DFT (r2SCAN) predicts that the (11-20) facet of PtPd3 in #187 (5.5-Å-thick slab) has a N(E) within ~0.2 eV of E_F of 1.744 states/eV per atom. DFT-PBEsol gives the (110) facet of Sr2AuN in #11 (8.9-Å-thick slab) (remark: doubtful: the gap is so narrow that the bands may be crossed or inverted) a theoretical min. direct gap of 0.176 eV. As measured, MgTe (F-43m) has a band gap of 3.67 eV (2 K). HSEsol gives magnesium telluride in #166 a theoretical band-gap energy of 2.76 eV. HISS+SOC gives the (110) facet of CuGaGe in #216 (6.1-Å-thick slab) a work function of 4.72 eV. DFT (r2SCAN) gives a neutral Ca-site vacancy in CaRu2C2 in #139 (simulation box of 25 atoms) a N(E) within ~0.4 eV of E_F of 0.407 states/eV per atom. HISS gives the (001) facet of BaTiS4 in #15 (5.6-Å-thick slab) an ionization energy of 6.06 eV. PBEsol+DMFT predicts that Tc2PdPtO8 in #2 has a maximum long-time d-shell magnetic moment in the paramagnetic phase of 1.879 Bohr magnetons and a largest instantaneous d-shell magnetic moment of 2.375 Bohr magnetons. As measured, CdTiO3 (Pnma) has a band gap of 2.8 eV (powder, diffuse reflectance). r²SCAN+rVV10 gives cadmium titanate in #26 a theoretical largest eigenvalue gap in the neighborhood of the Fermi level of 2.769 eV and a theoretical highest occupied to lowest unoccupied eigenvalue gap of 2.769 eV. DFT-PBEsol gives the (001) facet of LaBi2Sb2 in #63 (7.1-Å-thick slab) a work function of 3.94 eV. vdW-DF-cx predicts that a C-on-O substitution (next to 2 Zr) in Ruddlesden-Popper Ba2ZrO4 (substitution level 1/20) (remark: doubtful: differences from other cells or methods may come from unequal k-meshes, smearings or other settings) has a maximum local spin moment of 1.108 Bohr magnetons. MACE-MPA-0+D3(BJ) (machine-learned potential) predicts that Ga2Al5N7 in #160 has an enthalpy of formation of -1.28 eV per atom. DFT (r2SCAN) predicts that a S-on-Se substitution (site 2 of 2) in NaCrSe2 in #160 (substitution level 1/14) has a net spin magnetisation per cell of 21 Bohr magnetons and a maximum local spin moment of 3.087 Bohr magnetons. DFT-PBEsol gives the neutral Ar interstitial in Y2Pd5Si2 in #123 (simulation box of 36 atoms) a N(E) within ~0.4 eV of E_F of 0.335 states/eV per atom. When Ca2NiWO6 (P21/c) is measured, the ordered moment is 1.94 μB (for Ni, 10 K, neutron powder diffraction). DFT (r2SCAN) gives Ca2NiWO6 in #14 a maximum local spin moment of 1.685 Bohr magnetons. hybrid DFT (HSE06) predicts that the (10-10) facet of Zr3Ir2RhGa3 in #189 (6.2-Å-thick slab) (remark: doubtful: it includes the strain energy of another functional's geometry) has a specific surface energy of 2.28 J/m^2. DFT (LDA) predicts that a neutral Zn-site vacancy (site 4 of 4) in MgCdZn4Te6 in #1 (36 atoms per supercell, pure elements as reference) (remark: doubtful: it includes the strain energy of another functional's geometry) has a formation energy E_f of 2.33 eV.